DFT results

Ag<sub>3</sub>TeSe<sub>3</sub>Br in R3m was studied in PET-OMat-S (machine-learned potential), where its compression modulus equals 30 GPa.

Within MACE-MPA-0 (machine-learned potential), BaScCoO<sub>6</sub> in P312 is found to have a shear modulus (VRH average) of 19.53 GPa, a VRH Young's modulus of 54.68 GPa, a stiffness matrix element C11 of 117.8 GPa, a stiffness matrix element C12 of 88.90 GPa, a stiffness matrix element C13 of 76.78 GPa and a stiffness matrix element C33 of 104.5 GPa.

Within RPA@r²SCAN, cubic inverse perovskite Ca<sub>3</sub>GeO is found to have a ΔH<sub>f</sub> of -1.67 eV per atom.

Within vdW-DF, HfTi<sub>2</sub>PdNi<sub>3</sub>Sb<sub>4</sub> in Pm is found to have a computed E<sub>g</sub> of 0.00 eV.

LiAgIn<sub>2</sub>Se<sub>4</sub> in I-4 (+2% biaxial strain in the (100) plane) was studied in DFT (r2SCAN), where its hole conductivity effective mass (directional harmonic mean) equals 0.363 m_0, its E<sub>strain</sub> equals 2.674 meV/atom and its average in-plane stress (σ<sub>xx</sub> + σ<sub>yy</sub>)/2 (tensile > 0) equals 0.775 GPa.

Within rev-vdW-DF2, PbHgS<sub>2</sub> in P2<sub>1</sub>/m is found to have a hole conductivity effective mass (directional harmonic mean) of 0.634 m_0.

Within PET-OMat-S (machine-learned potential), BaAgAl<sub>3</sub> in I4mm is found to have a volume of 23.8 Å^3/atom.

Pt<sub>4</sub>CoNiCu<sub>8</sub> in P2/m was studied in DFT-PBEsol, where its magnetic moment per atom equals 0.15 Bohr magnetons per atom.

VCu<sub>3</sub> in Pm-3m was studied in WC, where its volume equals 12.3 Å^3/atom.

Within DFT (r2SCAN), BaCd<sub>2</sub>P<sub>2</sub> in P-3m1 (remark: without LO-TO splitting) is found to have a highest phonon wavenumber at q = 0 (without LO–TO splitting) of 258 cm-1. In the lab, BaCd2P2 (P-3m1) shows a highest zone-centre phonon of 262 cm⁻¹ (powder, Raman).

Hf4Zr4Mo3WIr4 in P-43m (+1.5% biaxial strain in the (001) plane) was studied in hybrid DFT (HSE06), where its computed E<sub>g</sub> equals 0.00 eV.

Within SevenNet-l3i5 (machine-learned potential), ordered NaBa<sub>0.5</sub>Sr<sub>0.5</sub>BO<sub>3</sub> in C2/m (C2/m order with 40% unlike pairs) is found to have an energy relative to the Cm ordering of -1.142 meV/atom.

tetragonal perovskite SRO in I4/mcm was studied in DFT-PBEsol, where its magnetic moment per atom equals 0.32 Bohr magnetons per atom. In experiments on SrRuO3 (orthorhombic perovskite, Pnma), the saturation moment per atom is 0.28 μB.

Within MACE-MPA-0 (machine-learned potential), SrCd<sub>2</sub>YTe<sub>4</sub> in Cmmm is found to have a volume of 32.7 Å^3/atom.

Within SevenNet-0 (machine-learned potential), MgNb<sub>2</sub>C in R3m (remark: without LO-TO splitting) is found to have a highest phonon wavenumber at q = 0 (without LO–TO splitting) of 614 cm-1.

Within DFT (LDA), C16H22Se8 in P-1 (remark: doubtful: it includes the strain energy of another functional's geometry) is found to have a ΔH<sub>f</sub> of 0.08 eV per atom.